DFT results

Compound, Space group, System, Method, Remark, Result, experiment
Ag3PSe4, No. 31, "Sn(Ag) (site 1 of 2), site fraction 1/12", r²SCAN, -, calculated widest band gap in the vicinity of the Fermi level 0.473 eV; calculated HOMO-LUMO gap 0.000 eV, -
GaAl3N4, No. 9, -, DD-RSH-CAM, -, calculated widest band gap in the vicinity of the Fermi level 5.410 eV; calculated HOMO-LUMO gap 5.410 eV, "Al0.75Ga0.25N (alloy, wurtzite, P63mc): band gap = 5.25 eV (film, 300 K, deep-UV photoluminescence)"
La2WO6, No. 14, "neutral Vac(La), 36 atoms/cell", HSE, -, calculated widest band gap in the vicinity of the Fermi level 2.444 eV; calculated HOMO-LUMO gap 2.444 eV; highest spin moment of any atom 0.771 Bohr magnetons, -
La3BiO6, No. 148, -, DD-r2SCANH, -, calculated widest band gap in the vicinity of the Fermi level 4.558 eV; calculated HOMO-LUMO gap 4.558 eV, -
B20 RuGe, P213, "Cl substituting for Ge, 1 in 16", HSE, "doubtful: a hybrid seldom loses a moment, so this one has probably kept a false state from its start", calculated widest band gap in the vicinity of the Fermi level 0.372 eV; calculated HOMO-LUMO gap 0.000 eV; net spin magnetization integrated over the cell 0.000 Bohr magnetons; highest spin moment of any atom 0.000 Bohr magnetons, "undoped RuGe (B20 cubic, P213): band gap = 0.15 eV (ceramic, electrical resistivity)"
Dion–Jacobson layered perovskite CsBa2Nb3O10, -, -, HSE, -, calculated widest band gap in the vicinity of the Fermi level 2.783 eV; calculated HOMO-LUMO gap 2.783 eV, "optical gap = 3.25 eV (with about 10% of Ba₃Nb₅O₁₅ in the sample, at an unstated temperature, by diffuse reflectance, on a powder)"
Cu3Mo2O9, P-1, "W substituting for Mo (site 2 of 2), 1 in 4", HSE, -, calculated widest band gap in the vicinity of the Fermi level 3.258 eV; calculated HOMO-LUMO gap 3.258 eV; highest spin moment of any atom 0.766 Bohr magnetons, -
Cd6S5Se, No. 10, "Br(S) (site 3 of 3), site fraction 1/10", HSE, -, calculated widest band gap in the vicinity of the Fermi level 0.761 eV; calculated HOMO-LUMO gap 0.000 eV, -